Simulation summary

ScTa2Ga4 (I4/mmm, no. 139) (-1.5% biaxial strain in the (001) plane) was studied in PBEsol, where its calculated band-gap energy equals 0.00 eV.

CsCu2P (I41/amd) was studied in AK13, where its calculated band-gap energy equals 1.79 eV.

Within AM05, TiNb4 (I4/m, no. 87) is found to have a calculated band-gap energy of 0.00 eV.

Within PBEsol, CeIr3 (R-3m, no. 166) (-0.8% uniaxial strain along [11-20]) is found to have a calculated band-gap energy of 0.00 eV. In experiments on unstrained CeIr3 (R-3m), the band gap is 0 eV (a metal, no gap).

Within HSEsol, Au3Sn (Fm-3m, no. 225) is found to have a calculated band-gap energy of 0.00 eV.

Ge3Si2C (Cm, no. 8) (-1% biaxial strain in the (001) plane) was studied in PBEsol, where its calculated band-gap energy equals 0.00 eV.

Au2CdGeS4 (Pmn21, no. 31) was studied in r2SCAN-L, where its calculated band-gap energy equals 1.25 eV.

Within r2SCAN, Li4OBr2 (I4/mmm, no. 139) (+2% biaxial strain in the (110) plane, other dimensions held) is found to have a calculated band-gap energy of 5.26 eV.

Within LDA, FeGa3 (P42/mnm, no. 136) (+6.75% shear strain between [100] and [001]) is found to have a calculated band-gap energy of 0.34 eV.

Within r2SCAN+D3(BJ)+SOC, Ba3Ag2Sb4 (C2/m, no. 12) is found to have a calculated band-gap energy of 0.00 eV.

Within PBEsol+DMFT, NbV2Se4Te2 (P3m1, no. 156) is found to have a calculated band-gap energy of 0.00 eV.

Hf4NiP (P4/mcc) was studied in PBEsol+DMFT, where its calculated band-gap energy equals 0.00 eV.